| formula | space group | system | functional | remark | magnetization M [μ_B/atom] | observed |
|---|---|---|---|---|---|---|
| hexagonal MnPdGe | P-62m | (10-10) face, 16.3 Å film | r2SCAN | - | 1.24 | - |
| monoclinic TiCrFe2S4 | P2/m | - | PBE | - | 1.00 | - |
| tetragonal TiTaO4 | I4_1md | (110) face, 4.7 Å film | PW91 | - | 0.17 | - |
| rhombohedral RhCo | R-3m | (11-20) face, 7.8 Å film | PBEsol | - | 1.11 | - |
| cubic double perovskite strontium chromium rhenium oxide | - | - | PW91 | doubtful | 0.10 | Sr2CrReO6 (Fm-3m): saturation moment per atom 0.129 μB (film, magnetometry) |
| orthorhombic MnCoB2 | Pmn2_1 | (100) face, 9.0 Å film | PBEsol | - | 0.51 | - |
| FeCoB2 | P21/m | - | PBE | - | 0.27 | - |
| NiAs-type CrSb | P63/mmc | (11-20) surface, 4.0 Å film | PBEsol | - | 1.50 | - |
| orthorhombic TiVNb2O8 | Immm | - | PBE | - | 0.21 | - |
| Fe2Ni3 | - | (100) film, about 7 Å thick ({211} on the underlying cubic axes) | PBEsol | - | 1.50 | - |
| TiMn2Sn | Ama2 | - | PW91 | doubtful | 0.75 | - |
| rhombohedral CdCoTe2 | R3m | - | PBEsol | not the ground state | 0.48 | - |